Computed values

Compound & Space group & System & Method & Result & measured \\
\hline
HfIrIn5 & P4/mmm & - & PET-OMat-S (machine-learned potential) & elastic modulus C44 32.21 GPa; ν_VRH 0.339; vL (polycrystal) 3.507 km s⁻¹; polycrystalline transverse sound velocity 1.729 km s⁻¹; elastic-constant Debye temperature TD 205.4 K & - \\
TaCu3 & P-6m2 & - & DFT-PBEsol & softest optical mode frequency at q = 0 (negative if unstable) 73.38 1/cm & - \\
Ba2MnNbO6 & Fm-3m & NM calculation & DFT-PBEsol & DOS near EF (about ±0.4 eV) 0.583 states/eV per atom; total energy relative to the ferromagnetically initialized calculation 731.7 meV per Mn atom & - \\
Ag2AlInO4 & P2/m & - & DFT-PBEsol & direction-averaged hole mass mh (harmonic mean) 0.696 m₀; GH 45.41 GPa; isotropic Young's modulus in the Voigt–Reuss–Hill (VRH) scheme 123.3 GPa; ν_VRH 0.357; vL (polycrystal) 5.453 km s⁻¹ & - \\
Ti6Nb3FeIr2 & Cmmm & - & PET-OMat-S (machine-learned potential) & compression modulus 157 GPa & - \\
Y2LuHf3Ir6 & Immm & - & DFT-PBEsol & DOS near EF (about ±0.4 eV) 0.623 states/eV per atom & - \\
Co3PtNi2 & I41/amd & - & PET-OMat-S (machine-learned potential) & volume 11.7 Å³ per atom & - \\
Ge4SSeTe2 & R3m & ordered, space group R3m, 10% unlike pairs & DFT-r2SCAN & crystallographic density Dx 5.450 g/cm3; mean nearest-neighbour distance 2.697 Å; cell length a 4.027 Å; lattice constant c 85.51 Å & - \\
W2Ru5 & R-3m & - & PET-OMAD-S (machine-learned potential) & enthalpy of formation 0.15 eV per atom & - \\
Hf4CoNi3Ge4 & I-42m & - & DFT-PBEsol & enthalpy of formation -0.74 eV per atom & - \\
Ba5As2OTe & P4/mmm & - & DFT-r2SCAN & direction-averaged hole mass mh (harmonic mean) 0.341 m₀; GH 21.42 GPa; isotropic Young's modulus in the Voigt–Reuss–Hill (VRH) scheme 53.79 GPa; elastic modulus C11 77.92 GPa; elastic modulus C12 19.29 GPa & - \\
Y8ON & C2 & ε_biax = +1.5% in the (010) plane & DFT-PBEsol & volume 28.0 Å³ per atom & - \\
YRuIr & Imma & -1.2% biaxial strain in the (001) plane & DFT-r2SCAN & strain energy 3.559 meV atom⁻¹; ⟨σ∥⟩ (tension positive) -2.606 GPa & - \\
enargite-type copper selenophosphate & - & ε_biax = -1% in the (001) plane & DFT-HSE06 & calculated energy band gap 1.19 eV & unstrained Cu3PSe4 (Pmn21): band gap = 1.35 eV (optical band gap) \\
YAl3N4 & R3m & - & DFT-r2SCAN & crystallographic density Dx 3.864 g/cm3; mean nearest-neighbour distance 1.928 Å; cell length a 3.218 Å; lattice constant c 32.48 Å; average distance from the Y site to its 4 nearest neighbors 2.179 Å & - \\
Fe2AgAl3 & P4/mmm & - & optPBE-vdW & enthalpy of formation -0.27 eV per atom & - \\
Ir12Co2Ni & I4/m & ε_biax = +1.6% in the (001) plane & vdW-DF-cx & net magnetic moment μ 0.16 μB/atom & - \\
K3Tl2Br5 & I4/mmm & - & DFT-r2SCAN & volume 36.6 Å³ per atom & - \\
Al3N2As & Cmc21 & - & DFT-PBEsol & electron effective mass m* 0.33 m₀ & - \\
AlNbF8 & Amm2 & - & G0W0+BSE & binding energy of the first direct exciton 3.025 eV; index of refraction at 589 nm (excitons included) 1.403 & - \\
titanium nitride bromide (TiNBr) & R-3m & - & rev-vdW-DF2 & volume 16.2 Å³ per atom & TiNBr (Pmmn): volume = 18.26 Å³/atom (diffraction) \\
CaN6 & Fddd & - & DFT-HSE06 & calculated energy band gap 4.77 eV & - \\
LaZrNO2 & I212121 & - & DFT-r2SCAN & energy relative to the Pmma phase -139.2 meV atom⁻¹ & - \\
orthorhombic beryllium silicon nitride & - & uniaxially strained by -0.8% along [010] & DFT-PBEsol & strain energy 0.755 meV atom⁻¹; stress along the uniaxial loading direction (positive for tension) -3.483 GPa & - \\